Cs2SrCdBr6 (P-3m1) by r²SCAN+rVV10 -> formation energy -1.87 eV/atom
PbLi3Sb3Te7 (R3, #146) by r²SCAN+rVV10 -> hole mass in the heaviest direction 0.46 mₑ, holes' distance to the next band at their edge 0.55 eV, electrons' least distance to the next band, among the states near their edge 0.12 eV, holes' least distance to the next band, among the states near their edge 0.19 eV, complexity factor of the electrons 19.4
breyite (monocalcium silicate) by r2SCAN -> static dielectric constant 8.6 [measured: static permittivity = 6 (wollastonite)]
scandium oxyiodide (P21/c, #14) by r2SCAN -> electronic permittivity 4.58
NiSi3P4 (I-42m, #121) by r2SCAN -> electronic permittivity 16.02, lowest optical vibration 149 cm⁻¹, highest vibration at Γ, with the longitudinal shift 519 cm⁻¹, largest principal refractive index 4.08, mean Born charge of Ni -3.12 e
zinc-blende manganese monoselenide (F-43m, #216) by HSE06 -> magnetic moment 0.00 μB/atom
AuCs4Sb (Cmcm, #63) by HSE06 -> theoretical least direct gap 0.58 eV
rubidium zinc phosphate (P21, #4) by r²SCAN+rVV10 -> volume 14.9 Å³/atom
BePbGeO4 (Cm, #8) by r2SCAN -> electronic permittivity 3.75, lowest optical vibration at Γ 60 cm⁻¹, highest vibration at Γ, with the longitudinal shift 902 cm⁻¹, mean frequency of the polar vibrations 78 cm⁻¹
potassium difluorodioxoiodate (P-4, #81) by r2SCAN -> density 3.65 g/cm³, cohesive energy 3.13 eV/atom
HfSI (P42/mmc, #131) by r²SCAN+rVV10 -> density 7.19 g/cm³, energy above competing phases 29 meV/atom, cohesive energy 5.17 eV/atom, states at Fermi level 0.40 per eV per atom
Cu2TlI3 (Cmcm, #63) by r²SCAN+rVV10, averaged at 300 K -> mean hole mass 0.80 mₑ
sodium bismuth tetrafluoride (I41/a, #88) by G0W0 from r²SCAN (with r²SCAN's spin-orbit coupling added) -> theoretical least direct gap by G0W0 with spin-orbit coupling 6.93 eV, theoretical excess of the least direct gap over the band gap by G0W0 with spin-orbit coupling 0.14 eV
BiF4 (Cmce, #64) by r²SCAN+rVV10 -> density 7.61 g/cm³, energy above competing phases 102 meV/atom, cohesive energy 3.37 eV/atom, states at Fermi level 0.34 per eV per atom
ZnZr3 (P4/mmm, #123) by r2SCAN -> volume 21.0 Å³/atom
NbNaSiO5 (Cc, #9) by r2SCAN -> magnetic moment 0.00 μB/atom
LiF (Fm-3m) by r2SCAN -> electronic permittivity 1.99, lowest optical vibration at Γ 319 cm⁻¹, highest vibration at Γ, with the longitudinal shift 659 cm⁻¹ [measured: electronic permittivity = 1.96]
TbRhIn (P-62m) by r2SCAN (remark: 4f moments left out) -> magnetic moment 0.00 μB/atom
SnPb2F6 (Aem2, #39) by HSE06 -> theoretical band gap 4.27 eV
sodium metaphosphate (P21, #4) by r²SCAN, of the electrons alone, at long wavelengths -> birefringence 0.032, refractive index 1.521 [measured: NaPO3 (amorphous): refractive index = 1.482 (at 589 nm)]
RbSbB6O12 (P213, #198) by r²SCAN+rVV10 -> theoretical least direct gap 4.96 eV
thallium antimony disulfide (R-3m, #166) by HSE06 -> theoretical least direct gap 0.46 eV [measured: TlSbS2 (P-1): smallest direct gap = 1.69 eV (300 K, reflectivity)]
cubic perovskite NbBaO3 (Pm-3m, #221) by PBE0 -> theoretical band gap 0.00 eV
RhMnGe (Pnma, #62) by r2SCAN -> magnetic moment 1.31 μB/atom